Q: What does DFT (r2SCAN) give for N2 Zr3 (R-3m) (-2.4% uniaxial strain parallel to [1-100])?
A: The calculated band gap is 0.00 eV.

Task: estimate the SOGGA11-X result for TeO3 (R-3c) (-1% biaxial strain in the (0001) plane).
Answer: volume 11.2 Å³/atom
Measurements on unstrained TeO3 (R-3c) find a volume of 11.35 Å³/atom (diffraction).